When CaScSeS (R3m) is calculated with HSE06 hybrid DFT, the calculated band gap is 0.0 eV.

We ran CHGNet 0.3.0 (machine-learned potential) on ZnFeLa2O6 (R-3, rhombohedral) (remark: without LO-TO splitting) and found that its highest zone-center phonon is 531 cm-1.

When Ti2Ni2InBi (I-42d) is calculated with PET-OMat-S (machine-learned potential), the bulk modulus is 106 GPa.

We ran SevenNet-0 (machine-learned potential) on Pb3In2O5Se (P4/mmm) (remark: doubtful: the cell is unstable against strain in DFT) and found that its elastic constant C11 is 116.3 GPa, its elastic constant C12 is 114.3 GPa, its elastic constant C13 is 67.13 GPa, its elastic constant C33 is 80.25 GPa and its elastic constant C44 is -12.47 GPa.

We ran GGA-PBEsol on Ga12RuFe3 (Amm2, orthorhombic) and found that its bulk modulus is 119 GPa.

When In4As3Sb (R3m, rhombohedral) ((0001) biaxial strain, ε = -1%) is calculated with GFN1-xTB (tight binding), the volume is 29 Å³/atom.

We ran GGA-PBEsol on LuLiC2O6 (R-3, rhombohedral) (+2.4% uniaxial strain parallel to [0001]) (remark: without LO-TO splitting) and found that its highest zone-center phonon is 1429 cm-1.

When SnAg2MgTe4 (I-4, tetragonal) (-1.2% uniaxial strain parallel to [100]) is calculated with MGGAC, the calculated band gap is 1.3 eV.

We ran r2SCAN+SOC on CuHfSi2 (P4/nmm, tetragonal) ((001) biaxial strain, ε = -2.4%) and found that its calculated band gap is 0.0 eV.

When Bi2Zn2SrBa3Sb2 (Pm, monoclinic) is calculated with GGA-PBEsol, the lowest optical phonon at the zone centre (negative if imaginary) is 32.57 cm⁻¹.

We ran r2SCAN meta-GGA on Bi3Mg2As (C2, monoclinic) and found that its volume is 31 Å³/atom.

When ZrTiO4 (C2) (+3% biaxial strain in the (001) plane) is calculated with PET-MAD-S 1.6 (machine-learned potential), the energy relative to the unstrained cell is 14.85 meV/atom and the mean in-plane stress, positive in tension is 5.954 GPa.

We ran SevenNet-0 (machine-learned potential) on Ca4SOF4 (C2/m, monoclinic) and found that its formation energy is -3.3 eV/atom.

We ran SG4 on InGaAs2O8 (P-1) and found that its hole mass (harmonic mean over directions) is 1.515 m_e.

In the lab, unstrained TiCu (P4/nmm) shows a volume of 14.22 Å³/atom (diffraction). When gamma-TiCu (P4/nmm) (+1.2% biaxial strain in the (100) plane) is calculated with optB88-vdW, the volume is 14 Å³/atom.

We ran GGA-PBEsol on Nb2TiYGe2 (P4mm, tetragonal) (remark: doubtful: the cell is unstable against strain in DFT) and found that its elastic constant C11 is 143.6 GPa, its elastic constant C12 is 160.2 GPa, its elastic constant C13 is 70.23 GPa, its elastic constant C33 is 222.8 GPa and its elastic constant C44 is 64.37 GPa.